According to r2SCAN, the (100) surface plane of AgAuPdSc (space group I$\bar{4}$m2) (4.0 Å film) has a calculated energy band gap of 0.00 eV.
At the HSE06 level, a thin (11$\bar{2}$0)-oriented layer of Al$_3$CuNi (about 8 Å thick, with Mg for the outermost Al) shows a calculated energy band gap of 0.00 eV.
According to PBEsol+DMFT, the (100) surface of CrAs2 (space group C2/m) (15.3 Å film) has a calculated energy band gap of 0.00 eV.
At the HSE06 level, the (110) surface plane of AlPd (space group P2$_1$3) (10.3 Å film) shows a calculated energy band gap of 0.00 eV.
According to PBEsol, the (110) surface plane of face-centered cubic Zr (4.7 Å film) has a calculated energy band gap of 0.00 eV. When bulk Zr (phase not stated) is measured, the band gap is 0 eV (a metal, no gap).
According to MS-B86bl, InGa3AlP5 (space group Cm) has a calculated energy band gap of 1.75 eV.
According to HSE06, AlLiO$_6$Si$_2$ (space group C222) has a calculated energy band gap of 6.78 eV.
According to PBEsol, In$_4$IrRh$_2$ (space group R$\bar{3}$m) has a calculated energy band gap of 0.00 eV.
According to HSE12, the (11$\bar{2}$0) surface plane of La$_2$Y$_3$ (space group R$\bar{3}$m) (7.2 Å film) has a calculated energy band gap of 0.00 eV.
According to PBEsol, HfRu3C (space group R-3m) has a calculated energy band gap of 0.00 eV.
At the rVV10 level, a 2D sheet of Hf$_5$S$_5$Se$_3$Te$_2$ (space group Cm) (2 layers) (remark: doubtful: the gap is so narrow that the bands may be crossed or inverted) shows a calculated energy band gap of 0.13 eV.
At the HSE06 level, the (110) surface plane of GePtRh (space group F$\bar{4}$3m) (10.1 Å film) shows a calculated energy band gap of 0.00 eV.
At the r2SCAN level, the (10$\bar{1}$0) surface plane of Ge$_2$LaMgPd$_2$ (space group P$\bar{3}$m1) (15.0 Å film) shows a calculated energy band gap of 0.00 eV.
According to LDA, a thin (10$\bar{1}$0)-oriented layer of BrCs (about 13 Å thick, with Rb for the outermost Cs) has a calculated energy band gap of 3.97 eV.
According to HSEsol+SOC, the (010) surface plane of LaNbO$_4$ (space group P2/c) (17.0 Å film) has a calculated energy band gap of 4.96 eV. As measured, bulk LaNbO4 (monoclinic fergusonite, C2/c) has a band gap of 4.35 eV (powder, UV-vis diffuse reflectance).
According to r2SCAN, Hg$_4$MgSTe$_4$ (space group I$\bar{4}$m2) (remark: doubtful: the gap is so narrow that the bands may be crossed or inverted) has a calculated energy band gap of 0.12 eV.
At the HISS level, the (001) surface of Sn3Se4 (space group C2/m) (18.6 Å film) shows a calculated energy band gap of 0.00 eV.
According to r2SCAN, Au$_3$Mg$_2$Ti (space group P4/mmm) has a calculated energy band gap of 0.00 eV.
According to HISS, a 2D sheet of C$_2$N$_2$H$_5$Cl (space group Cmc2$_1$) (3 layers) has a calculated energy band gap of 5.60 eV.
According to HISS, the (100) surface of Bi2S2Se (space group Immm) (12.2 Å film) (remark: doubtful: the cells may differ in a second way, such as a distortion that only some of them made, so their differences needn't come from the stated change) has a calculated energy band gap of 2.12 eV.
At the HSE03 level, the (10-10) surface of LaScNi2Sn2 (space group P-3m1) (15.3 Å film) shows a calculated energy band gap of 0.00 eV.
At the HSE06 level, a (001) film of GeTe2 (about 12 Å thick, with Se for the outermost Te) shows a calculated energy band gap of 0.80 eV.
According to HSE06, the (100) surface plane of AsMnO$_8$Y$_2$ (space group I$\bar{4}$m2) (3.5 Å film) has a calculated energy band gap of 3.15 eV.
At the HSE03 level, the (11$\bar{2}$0) surface plane of Cu$_2$Hf (space group P6/mmm) (12.7 Å film) shows a calculated energy band gap of 0.00 eV.
According to HISS, Ba4AgIn (space group P4/mmm) has a calculated energy band gap of 0.00 eV.
According to TM, Mo$_4$NiW (space group P$\bar{1}$) has a calculated energy band gap of 0.00 eV.
According to AM05, the (11$\bar{2}$0) surface plane of Ag$_3$Al (space group P$\bar{6}$m2) (5.8 Å film) has a calculated energy band gap of 0.00 eV.
At the SCAN0 level, BaCsFTe (space group P4/nmm) shows a calculated energy band gap of 2.73 eV.
At the optB88-vdW level, As$_5$Be$_8$PRb$_2$ (space group P2/m) shows a calculated energy band gap of 0.15 eV.
According to HISS, a thin (10$\bar{1}$0)-oriented layer of FePt$_2$ (about 13 Å thick, with Cr for the outermost Fe) has a calculated energy band gap of 0.00 eV.
According to r²SCAN+rVV10, the (11$\bar{2}$0) surface plane of CuGa$_4$Ni$_2$Y (space group R$\bar{3}$m) (6.1 Å film) has a calculated energy band gap of 0.00 eV.
At the HSE06 level, the (010) surface plane of CdCuGaS$_3$ (space group Cm) (5.7 Å film) shows a calculated energy band gap of 2.33 eV.